Simulation summary

[vdW-DF2] Heusler TiFe₂Si: polycrystalline shear modulus in the Voigt-Reuss-Hill approximation = 125.8 GPa, Young's modulus (Voigt–Reuss–Hill average) = 311.9 GPa, C11 = 379.6 GPa, C12 = 109.8 GPa, C44 = 120.1 GPa, ν_VRH = 0.240
[Stillinger-Weber (force field)] HgZnS₂ (No. 31): polycrystalline shear modulus in the Voigt-Reuss-Hill approximation = 23.03 GPa, Young's modulus (Voigt–Reuss–Hill average) = 62.61 GPa, ν_VRH = 0.359, speed of sound (longitudinal, polycrystalline) = 4.133 km s⁻¹, transverse acoustic velocity vT in polycrystalline form = 1.938 km s⁻¹, θD from the mean sound velocity = 230.6 K
[PET-OMat-S (machine-learned potential)] V₂Zn₃HgGa₂ (No. 69): polycrystalline shear modulus in the Voigt-Reuss-Hill approximation = 50.61 GPa, Young's modulus (Voigt–Reuss–Hill average) = 131.2 GPa, maximum phonon frequency at Γ (simulation cell) = 252.1 cm^-1, excess enthalpy over a mechanical mixture of P4/mmm VZn₂Ga and P4/mmm VHg₂Ga = 29.71 meV atom⁻¹, ν_VRH = 0.296, speed of sound (longitudinal, polycrystalline) = 4.498 km s⁻¹
[MACE-MPA-0 (machine-learned potential)] BaNi₂Ge (No. 166): polycrystalline shear modulus in the Voigt-Reuss-Hill approximation = 20.31 GPa, Young's modulus (Voigt–Reuss–Hill average) = 54.26 GPa, C11 = 135.1 GPa, C12 = 56.81 GPa, C13 = 12.08 GPa, C33 = 89.20 GPa
[SevenNet-0 (machine-learned potential)] BaAlNbO₅ (No. 15): polycrystalline shear modulus in the Voigt-Reuss-Hill approximation = 51.43 GPa, Young's modulus (Voigt–Reuss–Hill average) = 134.8 GPa, maximum phonon frequency at Γ (simulation cell) = 846.0 cm^-1, ν_VRH = 0.310, speed of sound (longitudinal, polycrystalline) = 6.255 km s⁻¹, transverse acoustic velocity vT in polycrystalline form = 3.283 km s⁻¹
[PET-MAD-S 1.6+D3(BJ) (machine-learned potential)] Bi₄Sb₂Se₉ (No. 12): polycrystalline shear modulus in the Voigt-Reuss-Hill approximation = 14.59 GPa, Young's modulus (Voigt–Reuss–Hill average) = 38.03 GPa, maximum phonon frequency at Γ (simulation cell) = 193.7 cm^-1, excess enthalpy over a mechanical mixture of P3̄m1 Bi₂Se₃ and P3̄m1 Sb₂Se₃ = -2.883 meV atom⁻¹, ν_VRH = 0.303
[PET-OMat-S (machine-learned potential)] FeCo₅Ni₆ (No. 71): polycrystalline shear modulus in the Voigt-Reuss-Hill approximation = 91.10 GPa, Young's modulus (Voigt–Reuss–Hill average) = 236.0 GPa, maximum phonon frequency at Γ (simulation cell) = 267.1 cm^-1, ν_VRH = 0.295, speed of sound (longitudinal, polycrystalline) = 5.927 km s⁻¹, transverse acoustic velocity vT in polycrystalline form = 3.195 km s⁻¹
[DFT-r2SCAN] CsRbCdNiF₆ (No. 216) (remark: not the ground state): polycrystalline shear modulus in the Voigt-Reuss-Hill approximation = 35.47 GPa, Young's modulus (Voigt–Reuss–Hill average) = 91.94 GPa, highest spin moment of any atom = 1.759 μ_B, excess enthalpy over a mechanical mixture of Fm3̄m Rb₂CdNiF₆ and Fm3̄m Cs₂CdNiF₆ = 3.089 meV atom⁻¹, ν_VRH = 0.296, speed of sound (longitudinal, polycrystalline) = 4.784 km s⁻¹
[EAM (force field)] Ag₃Cu (No. 187): polycrystalline shear modulus in the Voigt-Reuss-Hill approximation = 36.16 GPa, Young's modulus (Voigt–Reuss–Hill average) = 98.38 GPa, C11 = 174.6 GPa, C12 = 101.4 GPa, C13 = 80.74 GPa, C33 = 181.5 GPa
[rVV10] Pb₃GeSe₄ (No. 12): polycrystalline shear modulus in the Voigt-Reuss-Hill approximation = 13.04 GPa, Young's modulus (Voigt–Reuss–Hill average) = 33.62 GPa, ν_VRH = 0.289
[SevenNet-0 (machine-learned potential)] TaTiCo4Al10 (C2/m): polycrystalline shear modulus in the Voigt-Reuss-Hill approximation = 46.33 GPa, Young's modulus (Voigt–Reuss–Hill average) = 126.9 GPa, maximum phonon frequency at Γ (simulation cell) = 409.1 cm^-1, ν_VRH = 0.369, speed of sound (longitudinal, polycrystalline) = 6.404 km s⁻¹, transverse acoustic velocity vT in polycrystalline form = 2.916 km s⁻¹
[PET-OMAD-S (machine-learned potential)] CsCdBiBr₆ (No. 149): polycrystalline shear modulus in the Voigt-Reuss-Hill approximation = 4.63 GPa, Young's modulus (Voigt–Reuss–Hill average) = 12.32 GPa, C11 = 21.90 GPa, C12 = 12.64 GPa, C13 = 6.46 GPa, C33 = 16.86 GPa
[SevenNet-l3i5 (machine-learned potential)] La₂Cu₂Ga (No. 127): polycrystalline shear modulus in the Voigt-Reuss-Hill approximation = 8.81 GPa, Young's modulus (Voigt–Reuss–Hill average) = 24.97 GPa, C11 = 55.90 GPa, C12 = 44.11 GPa, C13 = 52.56 GPa, C33 = 60.74 GPa
[PET-OMat-S (machine-learned potential)] Cs2MnBr6 (Fm-3m): polycrystalline shear modulus in the Voigt-Reuss-Hill approximation = 3.53 GPa, Young's modulus (Voigt–Reuss–Hill average) = 9.12 GPa, C11 = 11.04 GPa, C12 = 5.50 GPa, C44 = 4.14 GPa, ν_VRH = 0.293
[PET-OMAD-S (machine-learned potential)] TaNb₃S₁₀ (No. 1): polycrystalline shear modulus in the Voigt-Reuss-Hill approximation = 27.07 GPa, Young's modulus (Voigt–Reuss–Hill average) = 65.70 GPa, maximum phonon frequency at Γ (simulation cell) = 435.7 cm^-1, excess enthalpy over a mechanical mixture of C2/c Ta₂S₅ and C2/c Nb₂S₅ = -0.487 meV atom⁻¹, ν_VRH = 0.213, speed of sound (longitudinal, polycrystalline) = 4.043 km s⁻¹
[MACE-MPA-0 (machine-learned potential)] TaNbW₄ (No. 164): polycrystalline shear modulus in the Voigt-Reuss-Hill approximation = 116.2 GPa, Young's modulus (Voigt–Reuss–Hill average) = 311.4 GPa, C11 = 470.4 GPa, C12 = 235.3 GPa, C13 = 267.1 GPa, C33 = 444.2 GPa
[DFT-r2SCAN] strontium metaniobate (SrNb₂O₆) (No. 12): polycrystalline shear modulus in the Voigt-Reuss-Hill approximation = 47.58 GPa, Young's modulus (Voigt–Reuss–Hill average) = 122.7 GPa, ν_VRH = 0.289, speed of sound (longitudinal, polycrystalline) = 5.886 km s⁻¹, transverse acoustic velocity vT in polycrystalline form = 3.208 km s⁻¹, θD from the mean sound velocity = 434.5 K
[PET-OMat-S (machine-learned potential)] CdFeGe₂O₆ (No. 15): polycrystalline shear modulus in the Voigt-Reuss-Hill approximation = 37.97 GPa, Young's modulus (Voigt–Reuss–Hill average) = 101.0 GPa, maximum phonon frequency at Γ (simulation cell) = 758.7 cm^-1, ν_VRH = 0.330, speed of sound (longitudinal, polycrystalline) = 5.274 km s⁻¹, transverse acoustic velocity vT in polycrystalline form = 2.659 km s⁻¹
[PET-OMat-S (machine-learned potential)] Ga₄Al₂PSb₃As₂ (No. 1): polycrystalline shear modulus in the Voigt-Reuss-Hill approximation = 32.74 GPa, Young's modulus (Voigt–Reuss–Hill average) = 81.48 GPa, maximum phonon frequency at Γ (simulation cell) = 349.0 cm^-1, excess enthalpy over a mechanical mixture of R3 Ga₄Al₂PAs₅ and R3 Ga₄Al₂PSb₅ = 16.92 meV atom⁻¹, ν_VRH = 0.244, empirically estimated Vickers hardness = 4.943 GPa
[PET-OMat-S (machine-learned potential)] Co4NiPd3 (P-6m2): polycrystalline shear modulus in the Voigt-Reuss-Hill approximation = 71.17 GPa, Young's modulus (Voigt–Reuss–Hill average) = 187.9 GPa, C11 = 274.7 GPa, C12 = 128.5 GPa, C13 = 117.2 GPa, C33 = 292.6 GPa
[PET-OMat-S (machine-learned potential)] ZrNb₃C₂N₂ (No. 123): polycrystalline shear modulus in the Voigt-Reuss-Hill approximation = 146.2 GPa, Young's modulus (Voigt–Reuss–Hill average) = 371.5 GPa, C11 = 469.3 GPa, C12 = 243.1 GPa, C13 = 123.7 GPa, C33 = 511.0 GPa
[DFT-PBEsol] Ti₃TaCu₂ (No. 123) (remark: doubtful: a reported test of magnetic order or of stability may not show what is said of it): polycrystalline shear modulus in the Voigt-Reuss-Hill approximation = 33.45 GPa, Young's modulus (Voigt–Reuss–Hill average) = 93.18 GPa
[PET-OMAD-S (machine-learned potential)] Pd₃Cu₂Au₃ (No. 38): polycrystalline shear modulus in the Voigt-Reuss-Hill approximation = 43.43 GPa, Young's modulus (Voigt–Reuss–Hill average) = 120.2 GPa, maximum phonon frequency at Γ (simulation cell) = 206.8 cm^-1, excess enthalpy over a mechanical mixture of Cmmm Pd₃Cu₅ and Cmmm Pd₃Au₅ = 0.490 meV atom⁻¹, ν_VRH = 0.384, speed of sound (longitudinal, polycrystalline) = 3.967 km s⁻¹
[DFT-PBEsol] B3 beryllium telluride: polycrystalline shear modulus in the Voigt-Reuss-Hill approximation = 40.97 GPa, Young's modulus (Voigt–Reuss–Hill average) = 100.2 GPa, C11 = 100.3 GPa, C12 = 40.38 GPa, C44 = 50.53 GPa, ν_VRH = 0.223 [experiment: BeTe (F-43m): C11 = 89 GPa (film, Raman frequencies of folded acoustic phonons)]